Computed values

| crystal | symmetry | case | theory | remark | result | experiment |
|---|---|---|---|---|---|---|
| Al2PAs | P3m1 | +3% axial strain along [0001] at fixed cross-section | LDA | - | average electron effective mass 0.32 m_e | - |
| NbW2Ge6 | C222 | - | RPBE | doubtful: it includes the strain energy of another functional's geometry | E_form 0.03 eV per atom | - |
| Co3Pd | Imm2 | -2% uniaxial deformation along [100] | PBEsol | - | net magnetic moment μ 1.36 μB/atom | - |
| MgGdPtIn3 | Pmma | - | PBE+U | - | E_form -0.53 eV per atom | - |
| KH2PO3S | Cm | ε_biax = +0.5% in the (010) plane | optB88-vdW | - | computed band-gap energy 4.55 eV | - |
| SrCaZr2O6 | I-42m | - | MACE-MPA-0 (machine-learned potential) | - | E_form -3.37 eV per atom | - |
| TlBi | Pm-3m | at 1.5 GPa | PBEsol | - | volume 28.5 A^3/atom | - |
| tantalum(IV) selenide | - | 2D sheet | r²SCAN | - | mean density of states in a window of roughly ±0.2 eV centred on E_F 0.567 states/eV per atom | - |
| MnFe2Ni5 | C222 | - | MACE-MPA-0 (machine-learned potential) | - | lowest optical-branch frequency at the BZ center (negative for an imaginary mode) 119.9 1/cm | - |
| CdZn2O3 | Cm | +2.25% uniaxial strain along [100], other dimensions held | PBE | - | elastic strain energy 2.714 meV per atom; uniaxial stress (+ tensile, − compressive) 3.523 GPa | - |
| Cr3Fe3Sn2 | Amm2 | - | SevenNet-l3i5 (machine-learned potential) | - | bulk modulus B 170 GPa | - |
| Al5AsSb4 | P4/mmm | - | PET-OMAD-S (machine-learned potential) | - | C11 72.44 GPa; C12 75.50 GPa; C13 52.55 GPa; C33 78.69 GPa; C44 -7.06 GPa | - |
| Pb3Ge2Te5 | R-3m | ε_biax = -1% in the (10-10) plane | PBEsol | doubtful | hole effective mass m_h* harmonically averaged over directions 0.073 m_e | - |
| K2HgAs | P6_3/mmc | +2% biaxial strain parallel to (10-10), zero out-of-plane strain | PET-MAD-S 1.6 (machine-learned potential) | - | elastic strain energy 2.999 meV per atom; mean biaxial stress (tension positive) 0.708 GPa | - |
| MgZnCl4 | P-4m2 | +2% uniaxial strain along [110] | r²SCAN+D3(BJ) | - | cell length a 3.773 angstrom; mass density 2.609 g/cm^3; average nearest-neighbour interatomic distance 2.309 angstrom; smallest first-neighbour distance of zinc 2.286 angstrom; longest Zn bond length in the first coordination shell 2.286 angstrom; average lateral strain -0.939 % | - |
| WReSe4 | - | 2D sheet | r²SCAN | - | average nearest-neighbour interatomic distance 2.513 angstrom; height difference Δz between the highest and lowest atoms 3.528 angstrom; cell length a 3.261 angstrom; lattice constant b 5.790 angstrom; average distance from the Se site to its 3 nearest neighbors 2.537 angstrom | - |
| MoReS2Se2 | P3m1 | - | PBE+D3(BJ) | - | E_form -0.54 eV per atom | - |
| LiIr | P-6m2 | - | PBE | - | cell length a 2.666 angstrom; cell parameter along the c axis 4.392 angstrom; average distance from the Ir site to its 12 nearest neighbors 2.674 angstrom | a = 2.65, c = 4.399 Å (hexagonal, isostructural to LiRh (P-6m2), powder XRD) |
| YInN2 | R-3m | - | PET-MAD-S 1.6 (machine-learned potential) | - | volume 13.5 A^3/atom | - |
| LiBaGaP2 | I-4m2 | - | MACE-MPA-0 (machine-learned potential) | - | volume 21.9 A^3/atom | - |
| GeSSe | - | 2D sheet, +3% equibiaxial in-plane strain | PBEsol | - | computed band-gap energy 0.24 eV | - |
| alpha-SnSe | Pnma | +1.5% uniaxial strain along [100] | LDA | doubtful: the k-points may have missed a band edge, or a crossing of bands | computed band-gap energy 0.46 eV | unstrained SnSe (Pnma): band gap = 0.85 eV (300 K, infrared absorption edge) |
| SiSn | I-4m2 | - | PBEsol | - | E_form 0.27 eV per atom | - |
| NaCl-type scandium monobismuthide | - | +1% uniaxial deformation along [111] | PBE | - | computed band-gap energy 0.00 eV | - |
| CrZnSSe | Cm | - | PBE | not the ground state | net magnetic moment μ 0.00 μB/atom | - |
| Mg2TlGa | F-43m | - | r²SCAN | - | mean density of states in a window of roughly ±0.2 eV centred on E_F 0.369 states/eV per atom | - |
| trinickel tellurate | R3 | +2% biaxial strain parallel to (0001), zero out-of-plane strain | PBEsol | - | net magnetic moment μ 0.20 μB/atom | - |
| ZrTa2C3 | P2/m | - | PBE | - | computed band-gap energy 0.00 eV | - |
| Fe2PtPdNi8 | P2/m | ε_biax = +1% in the (001) plane | PBE | - | longest Ni bond length in the first coordination shell 2.708 angstrom; out-of-plane strain normal to (001) -0.793 % | - |
| BaSrIrO4 | I4mm | ε_biax = -1.2% in the (001) plane | LDA | - | mean density of states in a window of roughly ±0.2 eV centred on E_F 0.505 states/eV per atom | - |
| GeSi2 | P3m1 | - | GFN1-xTB (tight binding) | - | bulk modulus B 80 GPa | - |
| Co2ZnAs | Fm-3m | - | MACE-MPA-0 (machine-learned potential) | - | bulk modulus B 172 GPa | - |